DFT results

Se2Te (C2, #5) by HSE06+D3 -> lowest optical phonon at the zone centre (negative if imaginary) 94.17 cm⁻¹
NaLuAs2O6 (R3, #146) by DFT-r2SCAN -> mean electron mass 0.92 m_e
Mo3W5 (Cmmm, #65), in the unit cell of Ta3W5 by DFT-PBEsol -> density of states within about 0.2 eV of the Fermi level 0.493 states/eV per atom
Ni2Si3 (P63/mmc, #194), in the unit cell of Pt2Si3 by DFT-PBEsol -> mean distance to the nearest neighbour 2.475 Å, mean distance from the Ni site to its 8 nearest neighbours 2.522 Å
NbW (Cmmm, #65), 2.5 GPa by DFT-HSE06 -> calculated band gap 0.00 eV
CaMg2La (Fm-3m, #225) by r²SCAN+D4 -> density of states within about 0.2 eV of the Fermi level 0.861 states/eV per atom, mean Fermi velocity 3.844 10⁵ m/s
Pt3S8 (R-3, #148) by vdW-DF2 -> volume 20.6 Å³/atom
Ba2Ni2Pt (P-3m1, #164) by rMS-RPBEl -> calculated band gap 0.00 eV
CoPd (P4/mmm, #123) by DFT (LDA) (remark: not the ground state) -> density of states within about 0.4 eV of the Fermi level 1.994 states/eV per atom, largest spin moment on one atom 1.568 μB; vs lab value: CoPd (phase not stated): ordered moment = 2 μB (for Co, neutron diffraction)
Ge3PbC4 (P-6m2, #187) by rev-vdW-DF2 -> bulk modulus 66 GPa
MoZr2N (C2/m, #12) by N12 -> density of states within about 0.4 eV of the Fermi level 0.723 states/eV per atom
RbMgAgTe2 (I-4m2, #119), [001] axis strained uniaxially by -0.5% by DFT-r2SCAN (remark: without LO-TO splitting) -> top optical phonon 251 cm-1
chalcopyrite CuBSe2 by DFT-HSE06 -> lattice constant a 5.324 Å, lattice constant c 9.580 Å, density 5.682 g/cm³, mean distance to the nearest neighbour 2.161 Å, shortest distance from Se to its first shell of neighbours 2.079 Å, longest distance from Se to its first shell of neighbours 2.079 Å
LaIn3Cu4O8 (R-3m, #166) by PET-OMAD-S (machine-learned potential) -> shear modulus (Hill average) 25.39 GPa, Young's modulus (Hill average) 71.02 GPa, elastic constant C11 136.8 GPa, elastic constant C12 74.82 GPa, elastic constant C13 108.3 GPa, elastic constant C33 296.4 GPa
TaAu2 (P63/mmc), on the lattice of TaRh2 by DFT-PBEsol -> density of states within about 0.2 eV of the Fermi level 0.540 states/eV per atom
Cs2Na2MgZnO4 (C2, #5) by DFT-PBEsol -> mean electron mass 0.32 m_e
Al2LaPtGa (I4mm, #107) by rVV10 -> energy of formation -0.87 eV/atom
CsYSSe (R3m) by DFT-PBEsol -> volume 29.7 Å³/atom
MgCdTeS (Pm, #6), +1.8% shear deformation between [001] and [010] by DFT-r2SCAN (remark: without LO-TO splitting) -> top optical phonon 334 cm-1
Ti4Te3Se (C2) by DFT-PBEsol -> bulk modulus 108 GPa
Cu2In (C2/c), +2.4% biaxial strain in the (010) plane by DFT-r2SCAN -> volume 15.1 Å³/atom
Mn2Ni3Cu (P4/mmm, #123) by DFT-PBEsol -> longitudinal speed of sound in a polycrystal 5.961 km/s, transverse speed of sound in a polycrystal 3.293 km/s, elastic Debye temperature 493.0 K
Pt4Rh6LiAu (I4/mmm) by DFT-r2SCAN -> volume 14.4 Å³/atom
Ti2Ni2Cu2InAl (P-4m2, #115) by BEEF-vdW -> volume 14.2 Å³/atom
CuHg2GaSe2S2 (P1, #1) by DFT-PBEsol -> shear modulus (Hill average) 22.32 GPa, Young's modulus (Hill average) 60.11 GPa, highest zone-centre vibration of the computed cell 328.3 cm⁻¹, energy of mixing from CuHg2GaSe4 and CuHg2GaS4 in the I-4 structure 2.156 meV/atom, Poisson's ratio (Hill average) 0.347, longitudinal speed of sound in a polycrystal 3.741 km/s
MgIn2Se2Te2 (C2, #5) by DFT-r2SCAN -> energy of formation -0.77 eV/atom
WFe5 (P-62m, #189), in the unit cell of WNi5 by DFT-r2SCAN (remark: doubtful; without LO-TO splitting) -> top optical phonon 391 cm-1
SrAgLaIn (P4mm) by DFT-PBEsol -> volume 29.0 Å³/atom
orthorhombic ZnGeN2, +1.5% equibiaxial strain in (001) by DFT-PBEsol -> static permittivity 11.1
Ga2Al2N3As (P3m1, #156), 5 GPa by r²SCAN-L -> volume 12.8 Å³/atom
Sc4Ag4Al3Ga (Imm2, #44) by optPBE-vdW -> energy of formation -0.40 eV/atom
PdCd (P4/mmm) by CHGNet 0.3.0 (machine-learned potential) (remark: doubtful: it relaxed to a cell whose proportions differ from the given one's by over 8%) -> volume 17.7 Å³/atom; vs lab value: volume = 16.64 Å³/atom (diffraction)